Task: estimate the optB88-vdW result for Li2TiWO6 [#146].
Answer: hole mass (harmonic mean over directions) 1.942 m_e

Q: What does CHGNet 0.3.0 (machine-learned potential) give for hexagonal close-packed Nb (remark: doubtful: it relaxed to a cell whose proportions differ from the given one's by over 8%)?
A: The volume is 19 Å³ per atom.
Experimentally, Nb (Im-3m) has a volume of 17.98 Å³/atom (diffraction).

Q: What does DFT-PBE give for ordered Hf0.25Zr0.75O2 [#25] (+1.6% equibiaxial strain in (100))?
A: The lattice constant a is 3.572 Å, the lattice constant b is 7.349 Å, the lattice constant c is 5.363 Å, the density is 6.844 g/cm³, the mean distance to the nearest neighbour is 2.067 Å and the shortest distance from Hf to its first shell of neighbours is 2.056 Å.

Q: What does rev-vdW-DF2 give for WPb2 [#180] (remark: doubtful: it includes the strain energy of another functional's geometry)?
A: The formation energy is 1.2 eV per atom.

Task: estimate the PBE+D3 result for LuGaAl2O6 [#146] (-1.2% equibiaxial strain in (10-10)).
Answer: mean electron effective mass 0.36 electron masses

Q: What does DFT-PBEsol give for 2H delafossite CuAlO2 (at p = 15 GPa)?
A: The change in volume is -7.162 %.

Q: What does DFT-PBE give for Mg8S4Te3Se [#156]?
A: The formation energy is -1.1 eV per atom.

Q: What does Buckingham (force field) give for anatase (TiO2) (+1% equibiaxial strain in (001)) (remark: without LO-TO splitting)?
A: The highest zone-center phonon frequency is 785 cm⁻¹.
In the lab, unstrained TiO2 (anatase, I41/amd) shows a highest zone-centre phonon of 639 cm⁻¹ (powder, Raman).